{"formula": "orthorhombic SbB₂P₃", "sg": "Cmcm", "xc": "LDA", "density of states within about 0.4 eV of the Fermi energy [states/eV per atom]": 0.315}
{"formula": "trigonal Mo₂WTa₂C₅", "sg": "P3m1", "case": "biaxially strained by +3% in the (0001) plane, cell otherwise fixed", "xc": "PBEsol", "mean distance to the closest neighbouring atom [Å]": 2.231, "shortest center-to-vertex distance in the C coordination polyhedron [Å]": 2.204, "maximum distance from C to its first-shell neighbors [Å]": 2.314}
{"formula": "tetragonal Al₂NiNb", "sg": "I4̄m2", "case": "biaxial ε∥ = -1.5%, (001) plane", "xc": "PBE", "density of states within about 0.2 eV of the Fermi energy [states/eV per atom]": 0.841, "strain energy Es [meV per atom]": 4.351, "direction-averaged in-plane stress σip (positive for tension) [GPa]": -3.307}
{"formula": "BiSBr", "case": "sheet, +0.75% biaxial strain in its plane", "xc": "PET-OMat-S (machine-learned potential)", "min. optical phonon freq. at Γ (imag. as negative) [cm-1]": -32.37}
{"formula": "rhombohedral Al₃Ni", "sg": "R3̄m", "case": "biaxial ε∥ = -0.75%, (0001) plane", "xc": "PBEsol", "remark": "doubtful", "unit cell dimension c [Å]": 24.95}
{"formula": "Y2NClI2", "sg": "P-4m2", "xc": "PBEsol", "remark": "doubtful", "electron band mass [m₀]": 0.42}
{"formula": "orthorhombic Zr₂PbBaO₆", "sg": "Pmm2", "case": "biaxial ε∥ = -3%, (001) plane", "xc": "rSCAN", "calculated Eg^dir [eV]": 4.387}
{"formula": "monoclinic CoMnGeSi", "sg": "P2₁", "xc": "PBEsol", "E_form [eV/atom]": -0.39}
{"formula": "orthorhombic Ga₅VTi", "sg": "Pmc2₁", "case": "biaxial ε∥ = +2%, (010) plane", "xc": "r2SCAN", "density of states within about 0.4 eV of the Fermi energy [states/eV per atom]": 0.448, "strain energy Es [meV per atom]": 10.06, "direction-averaged in-plane stress σip (positive for tension) [GPa]": 4.928}
{"formula": "tetragonal perovskite TiPbO₃", "case": "ε_[100] = +3%, uniaxial", "xc": "HSE06", "calculated Eg^dir [eV]": 3.874}
{"formula": "β-FeB", "case": "biaxial ε∥ = -1.5%, (001) plane", "xc": "PBE", "density of states within about 0.2 eV of the Fermi energy [states/eV per atom]": 0.798, "spin polarization near the Fermi level [%]": -71.77, "maximum local spin moment [μB]": 1.230, "direction-averaged in-plane stress σip (positive for tension) [GPa]": -7.756, "lab value": "unstrained FeB (Pnma): ordered moment 1.1 μB (for Fe, 4 K, magnetisation)"}
{"formula": "rhombohedral GaInO₃", "sg": "R3c", "case": "biaxial ε∥ = +1.6%, (112̄0) plane", "xc": "LDA", "average volume per atom [Å3/atom]": 11.1, "lab value": "unstrained GaInO3 (P63/mmc): volume 11.42 Å³/atom (diffraction)"}